r²SCAN predicts that orthorhombic LuTaO4 in No. 31 has a formation energy of -3.34 eV atom⁻¹.
rigid-ion Morse (force field) gives Ba2TiSnO6 in P4/mmm (-1% biaxial strain in the (001) plane) an energy difference ΔE with respect to the unstrained lattice of 2.214 meV per atom and an avg. in-plane stress (+ = tension) of -2.679 GPa.
GGA-PBEsol gives tetragonal Si3GeSn2 in No. 119 a lowest optical phonon frequency at Γ (imaginary shown as negative) of 60.87 cm⁻¹.
DFT-LDA gives tetragonal Sr2AsF in No. 123 (-2% biaxial strain in the (001) plane) (remark: without LO-TO splitting) a highest optical phonon frequency at Γ of 302 cm⁻¹.
r²SCAN gives In5Ga3P3Sb5 in Pm (+2.4% biaxial strain in the (100) plane) an energy difference ΔE with respect to the unstrained lattice of 8.724 meV per atom and an avg. in-plane stress (+ = tension) of 2.022 GPa.
SevenNet-l3i5 (machine-learned potential) predicts that monoclinic Sc2GaAl3N6 in No. 8 (+1% uniaxial strain along [001]) has an energy difference ΔE with respect to the unstrained lattice of 0.709 meV per atom and a σ (uniaxial, tension positive) of 1.885 GPa.
GGA-PBEsol gives a 2D form of TaTe2 an average nearest-neighbour interatomic distance of 2.776 Å, a thickness excluding van der Waals radii of 3.683 Å, an a of 3.599 Å and a Te-site bond length averaged over the 3 nearest neighbours of 2.776 Å.
r²SCAN predicts that monoclinic TaNbAsP in No. 8 (-2.4% uniaxial strain along [010]) has an a of 12.18 Å, a b-axis length of 3.311 Å, a cell length c of 10.25 Å, a crystal density of 9.544 g/cc, an average nearest-neighbour interatomic distance of 2.551 Å and a min. P–1NN distance of 2.526 Å.
r²SCAN gives tetragonal AlZr2NbO8 in No. 82 (-1% uniaxial strain along [001]) a V/N of 10.6 Å³ per atom.
MACE-MPA-0 (machine-learned potential) gives tetragonal TiNbO4 in No. 113 an elastic stiffness coefficient c44 of 72.00 GPa, a Poisson's ratio (Hill) of 0.332, a longitudinal sound velocity vl (polycrystalline) of 7.723 km s⁻¹, an aggregate shear-wave velocity VS of 3.875 km s⁻¹ and a Debye temperature ΘD from the average sound velocity of 572.8 K.
GGA-PBEsol gives monoclinic CrMnO4 in No. 11 (-0.8% uniaxial strain along [001]) a V/N of 10.1 Å³ per atom. Measurements on unstrained CrMnO4 (Cmcm) find a volume of 12.84 Å³/atom (298 K, diffraction).
PBE+U gives triclinic KMnSiO4 in No. 1 a maximum atom-resolved spin moment of 3.810 Bohr magnetons.
DFT-LDA predicts that rhombohedral ZnSnO3 in No. 160 (+2.4% biaxial strain in the (0001) plane, other dimensions held) has an energy difference ΔE with respect to the unstrained lattice of 15.06 meV per atom and an avg. in-plane stress (+ = tension) of 8.651 GPa.
MACE-MPA-0 (machine-learned potential) predicts that monoclinic HfWV2S8 in No. 10 has a G_VRH of 48.40 GPa, a modulus of elasticity (Hill average) of 114.8 GPa, a Poisson's ratio (Hill) of 0.186, a longitudinal sound velocity vl (polycrystalline) of 4.762 km s⁻¹, an aggregate shear-wave velocity VS of 2.959 km s⁻¹ and a Debye temperature ΘD from the average sound velocity of 370.2 K.
rev-vdW-DF2 predicts that trigonal WSn3S7Se in No. 156 has a density of states within about 0.4 eV of the Fermi energy of 0.210 states/eV per atom.
GGA-PBE predicts that Sr2SnTiO6 in Amm2 has a computed min. direct gap of 3.165 eV.
HSE gives tetragonal PbTiO3 a computed min. direct gap of 3.693 eV.
MS2 gives a 2D form of TlGaSSe (remark: doubtful) a conduction band minimum below the vacuum level of 4.76 eV.
DFT-LDA predicts that TaTiRu2 in P4/mmm (+4.5% shear strain between [110] and [001]) (remark: doubtful) has a density of states within about 0.2 eV of the Fermi energy of 0.904 states/eV per atom.
PBE0@PBE predicts that WMoS4 in P-6m2 (+1.5% biaxial strain in the (0001) plane) has a computed min. direct gap of 2.579 eV. Measurements on unstrained Mo0.5W0.5S2 (alloy, P63/mmc) find a smallest direct gap of 1.86 eV (300 K, A exciton transition energy, exciton binding not added).
HSE06@PBE gives Na2O in Pnma a computed min. direct gap of 3.289 eV.
LAK predicts that hexagonal Sn4C3Ge in No. 186 has a density of states within about 0.4 eV of the Fermi energy of 0.151 states/eV per atom.
HSE gives rhombohedral Li2AsBiO6 in No. 146 a computed min. direct gap of 3.201 eV.
GGA-PBEsol predicts that rhombohedral ordered AlP0.875As0.125 in No. 146 has a crystal density of 2.785 g/cc, an average nearest-neighbour interatomic distance of 2.342 Å, an a of 9.489 Å, a cell length c of 11.64 Å and an Al-site bond length averaged over the 4 nearest neighbours of 2.402 Å.
GGA-PBEsol predicts that a 2D form of TiBr3 (-0.75% uniaxial strain along a shortest lattice vector) has a total magnetic moment per atom of 0.25 μB/atom.
GGA-PBE gives tetragonal YSi2NbO8 in No. 119 a direction-averaged hole mass mh (harmonic mean) of 2.508 m_e.
WC predicts that monoclinic Ni3Cu3Sn2 in No. 6 has a density of states within about 0.2 eV of the Fermi energy of 0.498 states/eV per atom.
GGA-PBE predicts that monoclinic Ta5Nb in No. 10 (+1% biaxial strain in the (001) plane) has a density of states within about 0.2 eV of the Fermi energy of 1.337 states/eV per atom.
GGA-PBEsol gives rock-salt ZrN in Fm-3m (+2.4% biaxial strain in the (001) plane) a density of states within about 0.2 eV of the Fermi energy of 0.340 states/eV per atom, an average Fermi velocity of 9.885 10⁵ m/s, an energy difference ΔE with respect to the unstrained lattice of 25.25 meV per atom and an avg. in-plane stress (+ = tension) of 13.49 GPa.
rigid-ion Morse (force field) predicts that tetragonal BaCaTi2O6 in No. 123 (+4.5% biaxial strain in the (001) plane) has a V/N of 12.7 Å³ per atom.
r²SCAN gives tetragonal V2MnRu in No. 123 (remark: doubtful: it includes the strain energy of another functional's geometry) a formation energy of -0.24 eV atom⁻¹.
PBE+D3+SOC predicts that hexagonal InAl3C3 in No. 187 (+1% uniaxial strain along [0001]) has a density of states within about 0.2 eV of the Fermi energy of 0.268 states/eV per atom.